At the DFT (r2SCAN) level, α-Zn3V2O8 shows a self-trapped electron level depth of 1.32 eV, an EST (electron) of 0.53 eV and a V-centered electron polaron level depth of 1.32 eV.
According to an estimate of Ce³⁺'s light (r²SCAN+U ΔSCF and a learned potential's force constants, scaled to measurement), LiSr2O2Cl (space group R-3m, #166) has an estimated Ce³⁺ 5d→4f emission energy of 1.42 eV.